Fe2B (I4/mcm) by PBEsol -> volume 9 Å³/atom [expt.: volume 9.24 Å³/atom (diffraction)]
Zr3Al (P63/mmc) by EAM (force field) -> volume 22 Å³/atom [expt.: Zr3Al (Pm-3m): volume 21.18 Å³/atom (diffraction)]
rhombohedral Cd₅SSe₂Te₂ (R3m) by PBE -> volume 32 Å³/atom
hexagonal antiperovskite LiBa₃N by AM05 -> volume 38 Å³/atom
monoclinic GeSiN₂O (Cm) by PBE -> volume 13 Å³/atom
monoclinic MgCd₂ZnS₃O (Pm) by PBE -> volume 22 Å³/atom
half-Heusler HfPtGe (F-43m) by PET-MAD-S 1.6 (machine-learned potential) -> volume 19 Å³/atom
monoclinic NaNCO (Cm) by MACE-MPA-0 (machine-learned potential) -> volume 15 Å³/atom